Computed values

According to r2SCANh, Ba₃P₃O₁₀Cl (Pca2₁, No. 29) has an energy of formation of -2.98 eV/atom. According to QSGW with the vertex, monoclinic Ga₂O₃ (on the r2SCAN structure) has a calculated least direct gap of 5.79 eV. Measurements on Ga2O3 (C2/m) find a smallest direct gap of 4.9 eV (β, ARPES). At the B3LYP level, brucite Mg(OH)2 (P-3m1) shows an elastic constant C33 of 25.0 GPa, an elastic constant C44 of 15.8 GPa and an elastic constant C66 of 55.2 GPa. Experimentally, it has a C33 of 46.3 GPa (brucite, trigonal, single crystal, 300 K, Brillouin scattering) and a C44 of 21.7 GPa (brucite, trigonal, single crystal, 300 K, Brillouin scattering). At the PBE+D3 level, zinc blende AlP (remark: without LO-TO splitting) shows a top optical phonon of 442 cm-1. In experiments on it, the zone-centre TO phonon is 439 cm⁻¹ (sphalerite, 298 K). At the DFT-PBE level, In₂Eu₃P₄ (Pnnm, No. 58) shows a lattice constant a of 6.586 Å, a lattice constant b of 15.990 Å and a lattice constant c of 4.307 Å. Experimentally, In2Eu3P4 (Pnnm) has a = 6.699, b = 16.097, c = 4.271 Å (90 K, diffraction, on the paper's own axes). At the rVV10 level, pyrite-type RuS₂ (Pa-3, No. 205) shows a calculated least direct gap of 0.82 eV. As measured, it has a smallest direct gap of 1.85 eV. At the DFT-HSE06 level, Y3Sc2Al3O12 (Ia-3d) (on the r2SCAN structure) shows a calculated least direct gap of 6.11 eV. Experimentally, it has a band gap of 6.0 eV (garnet, 298 K). At the AM05 level, hexagonal NiS shows an isotropic shear modulus of 23.4 GPa, an isotropic Young's modulus of 66.9 GPa, an isotropic Poisson's ratio of 0.430, an elastic constant C11 of 205 GPa, an elastic constant C12 of 157 GPa and an elastic constant C13 of 114 GPa. At the DFT-PBEsol level, rock salt BaO (Fm-3m, No. 225) shows an isotropic shear modulus of 37.6 GPa, an isotropic Young's modulus of 97.2 GPa, an isotropic Poisson's ratio of 0.292, an elastic constant C11 of 136 GPa, an elastic constant C12 of 49.2 GPa and an elastic constant C13 of 49.2 GPa. In the lab, BaO (Fm-3m) shows a shear modulus of 35.37 GPa (rock salt, 298 K, adiabatic, Hill average of single-crystal constants, ultrasonic pulse), a Poisson's ratio of 0.297 (isotropic average of measured elastic constants), a C11 of 125.7 GPa (single crystal, 293 K, ultrasonic) and a C12 of 48.1 GPa (single crystal, 293 K, ultrasonic). According to RPBE, MnBaO₃ (P6₃mc, No. 186) (remark: without LO-TO splitting) has a top optical phonon of 630 cm-1. Measurements on it find a highest zone-centre phonon of 663 cm⁻¹ (polycrystal, 300 K, infrared reflectivity). According to HSEsol, cubic WNa₂O₄ has an energy of formation of -2.18 eV/atom. In experiments on it, the formation enthalpy is -1545 kJ/mol, or -2.287 eV/atom (reaction calorimetry). At the r2SCANh level, Ru₃Ba₄O₁₀ (Cmce, No. 64) shows an isotropic shear modulus of 51.2 GPa, an isotropic Young's modulus of 133 GPa, an isotropic Poisson's ratio of 0.301, an elastic constant C11 of 192 GPa, an elastic constant C12 of 78.1 GPa and an elastic constant C13 of 69.7 GPa.